Calculated properties

zircon-type ScPO4 (I41/amd, no. 141) (biaxial ε_∥ = +1%, (001) plane) was studied in DFT-PBE, where its mean atomic volume equals 11 Å³ per atom. Experimentally, unstrained ScPO4 (I41/amd) has a volume of 10.43 Å³/atom (diffraction). MnFe2CoB2 (Cmm2, no. 35) was studied in DFT-PBE (remark: doubtful: it includes the strain energy of another functional's geometry), where its heat of formation equals -0.3 eV/atom.